Computed values

With PBE+U, we obtain for Cs4MnSn2O7 (P-1) an atomic volume of 26.2 A^3/atom.

When unstrained TiO2 (I41/amd) is measured, the volume is 11.35 Å³/atom (298 K, diffraction). With PET-OMat-S+D3(BJ) (machine-learned potential), we obtain for anatase TiO2 (I41/amd) (-2% uniaxial strain along [110]) an atomic volume of 11.5 A^3/atom.

Measurements on Si3N4 (P63/m) find a volume of 10.40 Å³/atom (295 K, diffraction). Calculations on gamma-Si3N4 (Fd-3m) with r2SCAN+D4 yield an atomic volume of 8.2 A^3/atom.

Calculations on Li2Ag4O3 (P-3m1) (under 8 GPa) with SevenNet-0 (machine-learned potential) yield an atomic volume of 12.4 A^3/atom.

Experiment gives unstrained Pd2Si (P-62m) a volume of 13.94 Å³/atom (diffraction). Calculations on Pd2Si (Fm-3m) ((001) in-plane biaxial strain of +0.5%) with PET-OMat-S (machine-learned potential) yield an atomic volume of 15.7 A^3/atom.

With PBE+D3(BJ), we obtain for LiGaSSe (P-3m1) (remark: doubtful: the cell's symmetry or starting geometry may have kept it from a lower structure) an atomic volume of 21.2 A^3/atom.

Measurements on BN (F-43m) at ambient pressure find a volume of 5.91 Å³/atom (diffraction). With GFN1-xTB (tight binding), we obtain for BN (P-6m2) (under 1.5 GPa) an atomic volume of 8.5 A^3/atom.

With PBEsol+D3, we obtain for Ga2Al2N3As (P3m1) (+2% strain applied along the [11-20] axis) an atomic volume of 13.3 A^3/atom.

As measured, TiSi2 (Fddd) has a volume of 14.14 Å³/atom (diffraction). With DFT-PBE, we obtain for TiSi2 (Fm-3m) an atomic volume of 17.8 A^3/atom.

Calculations on Mn2TlS2 (I4/mmm) with rev-vdW-DF2 yield an atomic volume of 17.7 A^3/atom.

Experimentally, K2Se3 (Cmc21) has a volume of 30.89 Å³/atom (diffraction). With DFT (r2SCAN), we obtain for K2Se3 (Cmc21) an atomic volume of 30.9 A^3/atom.

Calculations on MnCrF4 (Cmmm) with DFT-PBEsol yield an atomic volume of 12.5 A^3/atom.

With PET-MAD-S 1.6 (machine-learned potential), we obtain for ScAlN2 (P4/mmm) ((001) in-plane biaxial strain of -2%) an atomic volume of 9.7 A^3/atom.

Calculations on Zn2HfSnN4 (Pc) (under 8 GPa) with PET-OMat-S (machine-learned potential) yield an atomic volume of 13.1 A^3/atom.

With DFT (r2SCAN), we obtain for HfVCN (R3m) an atomic volume of 10.4 A^3/atom.

With DFT-PBEsol, we obtain for Ni3N4 (Fd-3m) an atomic volume of 8.8 A^3/atom.

Calculations on CuBiNF (P3m1) with rev-vdW-DF2 yield an atomic volume of 17.0 A^3/atom.

With DFT-PBE, we obtain for RuNiAl2 (P4mm) (+0.5% strain applied along the [001] axis) an atomic volume of 12.9 A^3/atom.

Calculations on VWC2 (R-3m) with PET-MAD-S 1.6 (machine-learned potential) yield an atomic volume of 9.7 A^3/atom.

With LAK, we obtain for SiGe (P3m1) (under 2 GPa) an atomic volume of 21.6 A^3/atom.

Calculations on CrNiSe2 (P-3m1) with DFT-PBEsol yield an atomic volume of 15.5 A^3/atom.

With GFN1-xTB (tight binding), we obtain for GeSi3 (R3m) (under 3 GPa) an atomic volume of 21.8 A^3/atom.

With DFT-PBE, we obtain for In2Al2As2SbP (P1) an atomic volume of 27.2 A^3/atom.

Measurements on unstrained Sr3P2O8 (R-3m) find a volume of 12.76 Å³/atom (300 K, diffraction). Calculations on α-Sr3P2O8 (R-3m) (-1% uniaxial strain along [11-20]) with WC yield an atomic volume of 12.4 A^3/atom.